Compound; Space group; System; measured; Functional; Remark; Result
YbZnS2; R-3m; -; -; PBE; 4f levels left out; computed direct gap Eg,dir 2.377 eV
monoclinic HfO2; P21/c; +1% biaxial strain in the (010) plane; -; PET-OMAD-S (machine-learned potential); -; "elastic strain energy 1.855 meV/atom; half-trace of the in-plane stress tensor (compression negative) 2.634 GPa"
Li2HgGeO4; C2221; +3% strain along [010], no Poisson relaxation; -; HSE06@PBE; -; computed electronic band gap 3.0 eV
Eu3Ag8B6; Fmmm; -; -; PBE+U; -; volume per atom 16 Å3/atom
cubic cesium lead chloride; Pm-3m; -; -; LDA (VWN); -; electron effective mass 0.25 mₑ
PbIrPAs; P3m1; -; -; r2SCAN; -; "electronic density of states near the Fermi level (within about 0.2 eV) 0.385 states/eV per atom; average Fermi velocity 6.907 10⁵ m/s"
W2SnS6; P3m1; -; -; LDA; -; electronic density of states near the Fermi level (within about 0.2 eV) 0.155 states/eV per atom
Sr3ZrSn2O9; Cmmm; -; -; PBEsol; -; longest Sr–neighbour distance in the first coordination sphere 2.935 Å
TiNbCo4; F-43m; -; -; PBE; -; net magnetic moment μ 0.2 μB/atom
NaGdSSe; R3m; +1.5% biaxial strain in the (0001) plane; -; PBEsol; -; net magnetic moment μ 1.8 μB/atom
Y2Sc3N5; R-3m; under biaxial strain of -2.25% in the (10-10) plane; -; SevenNet-l3i5 (machine-learned potential); -; volume per atom 12 Å3/atom
InGaN2; P3m1; -; -; PBE; -; compression modulus 139 GPa
zirconium dioxide; Pca21; -; ZrO2 (P21/c): band gap = 5.5 eV; PBE0@PBE; -; computed electronic band gap 6.6 eV
Fe2Co2Ni; R3m; -; -; MEAM (force field); without LO-TO splitting; highest-frequency Γ mode without LO–TO splitting 284 cm⁻¹
HfZrS4; P-3m1; under biaxial strain of +3% in the (0001) plane; -; r2SCAN+rVV10; -; "elastic strain energy 20.36 meV/atom; half-trace of the in-plane stress tensor (compression negative) 4.692 GPa"
rutile-type cobalt fluoride; -; -; ordered moment = 2.57 μB (for Co, at a low temperature); PBEsol; not the ground state; maximum atom-resolved spin moment 2.632 μ_B
Ga2Al3N2As3; Cm; -; -; r2SCAN; -; electronic density of states near the Fermi level (within about 0.2 eV) 0.025 states/eV per atom
LaPb2NbO6; Amm2; -; -; r2SCAN; doubtful: it includes the strain energy of another functional's geometry; ΔHf -2.4 eV atom⁻¹
Sr3Eu2Ga9; R-3m; -; -; PBE+U; -; net magnetic moment μ 0.0 μB/atom
LiCuZr4Sb6; I-42m; uniaxially strained by -1% along [110]; -; vdW-DF-cx; doubtful; elastic strain energy 0.514 meV/atom
HfZrTi2O8; Cmm2; -; -; GW (G₀W₀@PBEsol); -; computed electronic band gap 3.9 eV
GeSi5; I-4m2; at 4 GPa; -; Tersoff (force field); without LO-TO splitting; highest-frequency Γ mode without LO–TO splitting 554 cm⁻¹
Ti4B3C; Pm; +1.6% biaxial strain in the (001) plane; -; PET-OMAD-S (machine-learned potential); -; volume per atom 10 Å3/atom
SbNbC2; -; 2D form, uniaxial strain εyy = +1.2%, y in-plane and ⊥ shortest lattice vector; -; PBE+SOC; doubtful; ionisation energy 5.8 eV
Mn2FeNi; P4mm; uniaxially strained by +4.5% along [100]; -; SevenNet-l3i5 (machine-learned potential); -; volume per atom 11 Å3/atom
Y2Sc3In2N7; R3m; -; -; PET-OMat-S+D3(BJ) (machine-learned potential); -; wavenumber of the lowest-lying optical phonon at the Brillouin zone centre (negative if imaginary) 63.30 cm⁻¹
WMoN2; P-3m1; -; -; MACE-MPA-0 (machine-learned potential); -; single-crystal elastic constant C44 211.2 GPa
WS2; -; sheet; -; HSE06@PBE; -; computed electronic band gap 2.3 eV
wurtzite SiGe; -; uniaxially strained by -2.4% along [11-20]; -; PET-OMAD-S (machine-learned potential); -; wavenumber of the lowest-lying optical phonon at the Brillouin zone centre (negative if imaginary) 67.16 cm⁻¹
TiMoN2; P-3m1; at p = 5 GPa; -; MACE-MPA-0 (machine-learned potential); -; volume per atom 10 Å3/atom
PtS2; -; sheet; -; PBEsol; -; computed direct gap Eg,dir 1.893 eV
BiP; R3m; -; -; rVV10; -; wavenumber of the lowest-lying optical phonon at the Brillouin zone centre (negative if imaginary) 149.4 cm⁻¹